First-principles data

At the GGA-PBEsol level, monoclinic CdLa<sub>2</sub>O<sub>6</sub>Sn (space group P2<sub>1</sub>/c) (remark: doubtful) shows a hole mass (harmonic mean over directions) of 0.996 m_e.

At the GGA-PBEsol level, the (11-20) surface of CoAg (space group R-3m) (5.3 Å film) shows a surface energy of 1.5 J/m².

At the LDA level, the (001) surface of diamond-cubic Ge (space group Fd-3m) (7.2 Å film, hydrogen-capped) shows a calculated smallest direct gap of 1.172 eV.

Experimentally, CaSe (Fm-3m) has an electron affinity of 2.32 eV (temperature dependence of conductivity and thermionic emission). According to HSE06@PBE, the (001) surface of rock-salt CaSe (space group Fm-3m) (11.8 Å film) has an electron affinity of 2.1 eV.

At the optB88-vdW level, a neutral C interstitial in ε-triiron nitride (24-atom host supercell, N-rich regime) (remark: doubtful: it includes the strain energy of another functional's geometry) shows a formation energy of 0.6 eV.

At the GGA-PBEsol level, a neutral S vacancy (next to 1 Ga and 3 Li) in LiGaS2 (space group Pmn21) (32-atom cell, from the pure elements) shows a formation energy of 1.6 eV.

According to GGA-PBEsol, rhombohedral Co<sub>6</sub>Ni<sub>3</sub>TaV<sub>2</sub> (space group R-3m) has a formation energy of -0.3 eV per atom.

At the GGA-PBEsol level, cubic N<sub>4</sub>Sc<sub>3</sub>Ti (space group Pm-3m) shows a lattice constant a of 4.390 Å, a density of 4.685 g/cm³, a mean distance to the nearest neighbour of 2.195 Å and a mean distance from Ti to its 6 nearest neighbours of 2.195 Å.

At the PBEsol+D3(BJ) level, a (0001) thin film of SiO<sub>2</sub> (silicon(IV) oxide) (approximately 7 Å thick, with S on the outermost O sites) shows a calculated band gap of 2.7 eV.

At the GGA-PBEsol level, a (11-20)-oriented trigonal AlAs<sub>4</sub>BGa<sub>2</sub> surface (space group P3m1) (9.6 Å thick layer) shows a mean distance to the nearest neighbour of 2.283 Å, a distance between the film's outermost nuclei of 8.490 Å and a shortest distance between two atoms of 2.006 Å.

Experimentally, bulk PbF2 (CaF2 type, Fm-3m) has a band gap of 5.0 eV (approximate). At the AM05 level, the (001) surface of alpha-PbF2 (space group Pnma) (3.9 Å film) shows a calculated smallest direct gap of 4.623 eV.

According to r²SCAN, the (11-20) surface of Nb2WCN2 (space group P3m1) (5.9 Å film) has a density of states within about 0.2 eV of the Fermi level of 0.573 states/eV per atom.

At the PBE0@PBE level, rhombohedral Li<sub>2</sub>NbO<sub>6</sub>Ta (space group R3) shows a calculated band gap of 6.2 eV.

According to PET-OMAD-S (machine-learned potential), the (110) surface of VMn (space group Pm-3m) (9.9 Å film) has a surface energy of 3.1 J/m².

In the lab, CdO (Fm-3m) shows a mean surface energy of 0.5 J/m² (rough surface enthalpy from heat of dissolution of powder, heat of solution calorimetry). According to SevenNet-l3i5 (machine-learned potential), a (0 0 1)-oriented rocksalt cadmium monoxide surface (11.9 Å thick layer) has a surface energy of 0.5 J/m².

At the GGA-PBE level, a (1 1 0)-oriented B1 lithium hydride surface (12.6 Å thick layer) shows an electron affinity of 1.4 eV.

According to PBE+D3(BJ), a sheet of 10H-PbI2 (space group P3m1) (3 layers) has an ionization energy of 6.2 eV.

According to PET-MAD-S 1.6 (machine-learned potential), Pb4SnSeTe3S (space group Imm2, orthorhombic) (remark: doubtful: the cell and its end members may not have kept one structure) has an energy of mixing from Pb4SnSeTe4 and Pb4SnSeS4 in the Imm2 structure of 21.14 meV/atom.

According to PBE+D3, monoclinic Ba<sub>3</sub>I<sub>4</sub>O<sub>2</sub>Sr (space group Cm) (remark: doubtful: it includes the strain energy of another functional's geometry) has a formation energy of -2.4 eV per atom.

According to GGA-PBEsol, a (10-10)-oriented 3R-copper indium oxide surface (4.8 Å thick layer) has a mean distance to the nearest neighbour of 1.866 Å, a distance between the film's outermost nuclei of 4.320 Å and a shortest distance between two atoms of 1.708 Å.

At the rev-vdW-DF2 level, a sheet of GeSb2Se2Te2 (space group R3m) (2 layers) shows a mean distance to the nearest neighbour of 2.877 Å, a height between the outermost atoms of 24.43 Å and a mean spacing of the layers of 13.51 Å.

According to LAK, a neutral C vacancy defect (site 8 of 8) in trigonal C<sub>2</sub>SiTi (space group P3m1) (48-site supercell) has a calculated widest gap near the Fermi level of 0.389 eV and a calculated gap between filled and empty levels of 0.000 eV.

According to RPBE, cubic RuO<sub>2</sub> (ruthenia) (space group Pa-3) has a density of states within about 0.4 eV of the Fermi level of 0.492 states/eV per atom.

According to r²SCAN, a (11-20)-oriented trigonal Co<sub>2</sub>NiSi<sub>6</sub> surface (space group P-3m1) (5.6 Å thick layer) has a work function of 4.9 eV.

At the r2SCAN+rVV10 level, a Ge-for-Bi substitution in rhombohedral BiLi<sub>6</sub>Sb (space group R-3m) (-0.5% equibiaxial strain in (0001) ∥ cubic {111}, replacing 1 in every 4) (remark: doubtful: the moment doesn't fit the electron count, so bands are partly filled on this k-mesh) shows a net spin moment of the cell of 0.595 μB and a largest spin moment on one atom of 0.097 μB.

According to GGA-PBE, tetragonal GeHf<sub>2</sub>O<sub>8</sub>Si (space group P-4m2) has an energy of mixing from HfSiO4 and HfGeO4 in the F-43m structure of 2.244 meV/atom.

At the r²SCAN level, tetragonal Al<sub>4</sub>As<sub>2</sub>PSb (space group I-4) (remark: doubtful: it includes the strain energy of another functional's geometry) shows a formation energy of -0.5 eV per atom.

At the r2SCAN+rVV10 level, the (0 1 0) face of scotlandite (lead sulphite) (10.6 Å thick layer) (remark: doubtful: it includes the strain energy of another functional's geometry) shows a surface energy of 0.6 J/m².

At the GGA-PBEsol level, a (11-20)-oriented trigonal Ge<sub>2</sub>SiSn<sub>3</sub> surface (space group P3m1) (H-terminated 6.4 Å slab) shows a surface energy relative to the bulk and H2 molecules of 0.252 J/m².

According to GGA-PBE, orthorhombic Al<sub>4</sub>BaCaGa<sub>4</sub> (space group Cmmm) has a density of states within about 0.4 eV of the Fermi level of 0.304 states/eV per atom.

According to GGA-PBE, Rb substituting for K in KO3Cl phase II (space group R3m) (1 in 7) (remark: doubtful: it includes the strain energy of another functional's geometry) has a substitution energy of 0.0 eV.

At the GGA-PBEsol level, a (3 1 1)-oriented antifluorite dilithium telluride surface (11.8 Å thick layer) shows a calculated smallest direct gap of 2.208 eV.